DFT results

rubidium niobate (RbNbO$_3$) (Amm2) (on the lattice of KNbO3) was studied in GW (G0W0@PBE), where its calculated band gap E$_g$ equals 3.08 eV.

Within HSE06@PBE, SnPtS$_2$Se$_2$ (P3m1) (+2.4% uniaxial strain along [1-100]) is found to have a calculated band gap E$_g$ of 0.82 eV.

stishovite (silica) (P4$_2$/mnm) was studied in PBE0@PBE, where its calculated band gap E$_g$ equals 8.59 eV. In the lab, it shows an optical gap of 8.75 eV (single crystal, 290 K, optical absorption threshold).

trigonal selenium (P3$_2$21) (-1.5% uniaxial strain along [11-20]) was studied in HSE06@PBE, where its calculated band gap E$_g$ equals 1.47 eV. As measured, unstrained Se (P3121) has a band gap of 1.8 eV (298 K).

Within LAK, a two-dimensional structure of WMoS$_4$ is found to have a calculated band gap E$_g$ of 2.00 eV.

Within HSE06@PBE, CsKPtCl$_3$Br$_3$ (R3m) is found to have a calculated band gap E$_g$ of 2.75 eV.

HZO (HfZrO$_4$) (I4$_1$md) was studied in HSE06, where its calculated band gap E$_g$ equals 5.36 eV.

Within PBE, Co3S4 (Fd-3m) (+1.5% biaxial strain in the (001) plane) is found to have a calculated band gap E$_g$ of 0.00 eV.

YScN$_2$ (C2/m) (C2/m order) was studied in LDA, where its calculated band gap E$_g$ equals 0.00 eV.

Within HSE06@PBE, Ga2AlAs3 (Cc) is found to have a calculated band gap E$_g$ of 1.78 eV.

InGaGe (P63/mmc) was studied in PBE+D3, where its calculated band gap E$_g$ equals 0.00 eV.

Within r2SCAN, ThPt$_2$Si$_2$ (P4/nmm) is found to have a calculated band gap E$_g$ of 0.00 eV.

Ga2Al4PAs5 (P3m1) was studied in HSE06, where its calculated band gap E$_g$ equals 1.91 eV.

Within rev-vdW-DF2, CdSn3O4 (P4mm) (at 1 GPa) is found to have a calculated band gap E$_g$ of 0.33 eV.

A sheet of Hf2ZrTiN4Br4 (+1.5% biaxial strain in its plane) was studied in LDA, where its calculated band gap E$_g$ equals 1.23 eV.

Within HSE06@PBE, GeTaNbO$_6$ (P4$_2$nm) is found to have a calculated band gap E$_g$ of 2.05 eV.

Within LDA, Nb$_2$V$_3$Mo$_3$ (Pmm2) is found to have a calculated band gap E$_g$ of 0.00 eV.

Within LDA, CdCl2 (R-3m) (-2% uniaxial strain along [11-20]) is found to have a calculated band gap E$_g$ of 3.36 eV. Measurements on unstrained CdCl2 (R-3m) find a band gap of 6.4 eV (single crystal, near-normal-incidence reflectance).

Within PBEsol, Cs$_3$BrI$_2$ (P4/mmm) is found to have a calculated band gap E$_g$ of 3.79 eV.

Within PBEsol, Ba$_3$Al$_2$Si$_2$ (Immm) (+3% biaxial strain in the (100) plane, other dimensions held) is found to have a calculated band gap E$_g$ of 0.00 eV.

Hg$_7$SSe$_6$ (Imm2) was studied in PBEsol, where its calculated band gap E$_g$ equals 0.00 eV.

Within PBEsol, a sheet of SnGeBi4Se8 (-1.2% biaxial strain in its plane) is found to have a calculated band gap E$_g$ of 0.00 eV.

L12 TaIr$_3$ was studied in SCAN, where its calculated band gap E$_g$ equals 0.00 eV.

GeSi$_5$ (Imm2) was studied in HSE06@PBE, where its calculated band gap E$_g$ equals 1.11 eV.